Compound  Symmetry  System  Theory  Remark  Result  expt.
Na6SbBi  P-6m2  -0.5% uniaxial strain along [1-100]  DFT-PBE  without LO-TO splitting  maximum zone-center phonon frequency (no LO-TO splitting) 185 1/cm  -
FeB-type titanium monosilicide  Pnma  +0.8% uniaxial strain along [001]  DFT-PBEsol  -  a 6.441 Å; lattice parameter b 3.616 Å; c 5.004 Å; calculated density 4.328 g/cc; average nearest-neighbor distance ⟨dNN⟩ 2.475 Å; shortest center-to-vertex distance in the Ti coordination polyhedron 2.557 Å  TiSi (Pnma): a = 6.55, b = 3.64, c = 4.99 Å (published cell of synthetic TiSi, on the paper's own axes); unstrained TiSi (Pnma): density = 4.21 g/cm³ (X-ray)